Computed values

Crystal; Space group; System; Functional; Remark; Result; observed
rhombohedral GaAl₆As₇; R3; Si_As defect (site 1 of 3), 1/28 substitution; r²SCAN; -; "calculated largest gap near E_F 1.643 eV; calculated energy of the lowest unoccupied state relative to the highest occupied state 0.000 eV"; -
orthorhombic Al₄CO₄; Cmc2₁; -; B1WC; -; "calculated largest gap near E_F 5.090 eV; calculated energy of the lowest unoccupied state relative to the highest occupied state 5.090 eV"; -
triclinic Zn₇S₆Te; P1; -; HSE06; -; "calculated largest gap near E_F 2.022 eV; calculated energy of the lowest unoccupied state relative to the highest occupied state 2.022 eV"; -
orthorhombic Ag₃PS₄; Pmn2₁; -; HSE06; -; "calculated largest gap near E_F 2.208 eV; calculated energy of the lowest unoccupied state relative to the highest occupied state 2.208 eV"; optical gap 2.43 eV (at room temperature, by diffuse reflectance)
ordered Hf₀.₈Zr₀.₂Se₁.₆Te₀.₄; -; neutral Zr_Hf defect (site 2 of 4) in a sheet, 30-atom host supercell; HSE06; doubtful: the cell may not be fully relaxed; "calculated largest gap near E_F 0.338 eV; calculated energy of the lowest unoccupied state relative to the highest occupied state 0.338 eV"; -
In4Ga4P3As5; Pm; -; HSE06; -; "calculated largest gap near E_F 1.027 eV; calculated energy of the lowest unoccupied state relative to the highest occupied state 1.027 eV"; -
hexagonal Ca₃BSbO₃; P6₃/mmc; -; M06-SX; -; "calculated largest gap near E_F 2.871 eV; calculated energy of the lowest unoccupied state relative to the highest occupied state 2.871 eV"; -
orthorhombic NaBa₂Ni₃O₆; Fmmm; -; HISS; doubtful; calculated largest gap near E_F 2.770 eV; -